Calculated properties

defect stannite ZnIn2Se4 (I-42m) was studied in r2SCAN, where its calculated min. direct gap equals 1.346 eV. In the lab, ZnIn2Se4 (I-42m) shows a band gap of 1.82 eV (film, 293 K, optical absorption).
Within optB88-vdW, indium oxide (In2O3) (Pnma) (remark: doubtful: it includes the strain energy of another functional's geometry) is found to have a formation energy from the elements of -1.6 eV per atom. In experiments on In2O3 (Ia-3), the formation enthalpy is -222.47 kcal/mol (298 K).
Within PBE, L10 NiFe (P4/mmm) (P4/mmm before relaxation) (remark: doubtful: it includes the strain energy of another functional's geometry) is found to have an E − E(CsCl-type) of -148.4 meV per atom.
Within PBE, ordered BaZr0.5Ti0.5O3 (P4/mmm) (remark: doubtful) is found to have a directional harmonic mean hole mass ⟨1/m_h*⟩⁻¹ of 1.325 m0.
ordered Sc0.5Al0.5N (P4/mmm) was studied in HSEsol, where its calculated band gap equals 1.7 eV.
Within PBE, SbAlPAs (Pmm2) is found to have a N(E) within ~0.4 eV of E_F of 0.266 states/eV per atom.
Within PBE+U, BaMn2As2O10 (Fddd) is found to have a cell parameter a of 7.872 Å, a lattice constant b of 11.93 Å and a c-axis lattice parameter of 17.07 Å.
PbTa3C2Ge2 (Cmm2) was studied in r2SCAN, where its N(E) within ~0.2 eV of E_F equals 0.577 states/eV per atom.
Within rigid-ion Morse (force field), spinel CoFe2O4 (Fd-3m) is found to have an average volume per atom of 10 Å³ per atom.
Within revPBE, an ultrathin sheet of BiSb3S6 (remark: doubtful) is found to have an electron affinity χ of 3.7 eV.
zincblende InP (under uniaxial strain of +1.6% in the [001] direction) was studied in GFN1-xTB (tight binding) (remark: without LO-TO splitting), where its highest phonon wavenumber at q = 0 (without LO–TO splitting) equals 332 cm⁻¹. As measured, unstrained InP (zinc blende, F-43m) has a highest zone-centre phonon of 305 cm⁻¹ (single crystal, 300 K, Raman scattering).
Within r2SCAN, manganese sulfide (MnS) (Fm-3m) (remark: not the ground state) is found to have an average volume per atom of 18 Å³ per atom. As measured, MnS (Fm-3m) has a volume of 17.82 Å³/atom (diffraction).
ordered LaTa0.5Nb0.5O4 (P2) (under uniaxial strain of -1% in the [001] direction) was studied in MACE-MPA-0+D3(BJ) (machine-learned potential), where its elastic strain energy equals 0.721 meV per atom and its σ (uniaxial, tension positive) equals -1.630 GPa.
Within revTPSS, hafnium cobalt nickel silicide (Hf2CoNiSi2) (R3m) (under uniaxial strain of -0.5% in the [0001] direction) is found to have a N(E) within ~0.2 eV of E_F of 1.060 states/eV per atom, a spin polarisation in the vicinity of the Fermi level of -32.66 % and a largest local magnetic moment (spin contribution) of 0.460 μ_B.
chromium molybdenum carbide (CrMoC2) (R-3m) was studied in rSCAN, where its N(E) within ~0.2 eV of E_F equals 0.430 states/eV per atom, its mean Fermi speed equals 3.788 10⁵ m/s, its spin polarisation in the vicinity of the Fermi level equals 22.92 % and its largest local magnetic moment (spin contribution) equals 2.362 μ_B.
niobium tungsten selenide (NbW3Se8) (P-6m2) was studied in MACE-MPA-0 (machine-learned potential) (remark: doubtful: it includes the strain energy of another functional's geometry), where its formation energy from the elements equals -0.6 eV per atom.
β-NiAl (under uniaxial strain of +2% in the [111] direction) was studied in EAM (force field) (remark: without LO-TO splitting), where its highest phonon wavenumber at q = 0 (without LO–TO splitting) equals 276 cm⁻¹.
Cd3S2Te (P3m1) was studied in PBE0, where its calculated band gap equals 1.3 eV.
Within PET-MAD-S 1.6 (machine-learned potential), ZnSO4 (Pnma) (-2% (100) biaxial strain) is found to have an elastic strain energy of 3.204 meV per atom and an average in-plane stress (tensile positive) of -2.286 GPa.
Within PBE, SnSi2O6 (C2) (-2.4% (001) biaxial strain) is found to have an elastic strain energy of 3.743 meV per atom and an average in-plane stress (tensile positive) of -1.544 GPa.
Within GW (G0W0@PBE), α-CsCl (Pm-3m) (+1% biaxial strain in the (111) plane) is found to have a calculated band gap of 7.8 eV. When unstrained CsCl (Pm-3m) is measured, the band gap is 8.3 eV.
Within EAM (force field), L10 NiCu is found to have an average volume per atom of 12 Å³ per atom.
An ultrathin sheet of MoW2S3Se3 was studied in rVV10 (remark: doubtful: it includes the strain energy of another functional's geometry), where its formation energy from the elements equals -0.6 eV per atom.
Within PBEsol, Sr3Zr2TiO9 (Cmmm) (remark: without LO-TO splitting) is found to have a highest phonon wavenumber at q = 0 (without LO–TO splitting) of 823 cm⁻¹.